First-principles data

thiospinel CoNi₂S₄ was studied in PBE, where its D(E) averaged from about 0.4 eV below to about 0.4 eV above E_F equals 0.509 states/eV per atom.

chalcopyrite-type NaPN₂ was studied in PBEsol, where its total (electronic + ionic) dielectric constant equals 10.

Within r²SCAN+rVV10, CsFeS₂ in Immm (+0.5% uniaxial strain along [010]) is found to have a magnetic moment per atom of 0.0 Bohr magnetons per atom.

Within PBE, a two-dimensional (2D) nanosheet of BiSb₃Te₆ is found to have an average electron effective mass of 0.09 mₑ.

Within PBEsol, Ti in Im3̄m is found to have a mean atomic volume of 16 Å³ per atom. In experiments on Ti (Im-3m), the volume is 17.68 Å³/atom (298 K, diffraction).

Within TPSS, NiSi in Pmmn (-2.25% uniaxial strain along [100]) is found to have a mean atomic volume of 11 Å³ per atom. Experiment gives unstrained NiSi (Pnma) a volume of 12.09 Å³/atom (diffraction).

Within PET-MAD-S 1.6+D3(BJ) (machine-learned potential), ordered W₀.₅Mo₀.₅O₂ in P6̄m2 is found to have an elastic stiffness coefficient c44 of 10.05 GPa and a Poisson's ratio from the Hill-averaged bulk and shear moduli of 0.226.

BaSiN2 in P-6m2 was studied in rev-vdW-DF2, where its D(E) averaged from about 0.2 eV below to about 0.2 eV above E_F equals 0.437 states/eV per atom and its average v_F equals 5.609 10⁵ m/s.

Within PBEsol, MnP-type NiGe (-1.6% uniaxial strain along [100]) is found to have a D(E) averaged from about 0.2 eV below to about 0.2 eV above E_F of 0.301 states/eV per atom, a strain energy E_s of 1.994 meV atom⁻¹ and a uniaxial tensile stress (negative in compression) of -2.438 GPa.

WNbO₄ in Cmmm was studied in PBE, where its D(E) averaged from about 0.2 eV below to about 0.2 eV above E_F equals 0.496 states/eV per atom.

Within PBEsol, CoPtSi₄ in R3̄m is found to have a formation enthalpy of -0.5 eV/atom.

Within HSE06@PBE, Cs₂PdF₆ in Fm3̄m (+1% uniaxial strain along [111]) is found to have a theoretical bandgap energy of 4.5 eV.

ordered Sn₀.₁₂₅Si₀.₈₇₅ in Pm (+0.75% biaxial strain in the (100) plane) was studied in HSE03 (remark: doubtful: it includes the strain energy of another functional's geometry), where its strain energy E_s equals 4.022 meV atom⁻¹.

strontiofluorite (SrF₂) was studied in r2SCAN, where its theoretical direct gap E_g,dir equals 7.683 eV.

Li₂CuGe in F4̄3m was studied in PBE+D3, where its mean atomic volume equals 13 Å³ per atom.

Within PBE, InGaPSb in P3m1 (+2.4% biaxial strain in the (0001) plane) is found to have a strain component in the direction normal to (0001) of -0.914 %.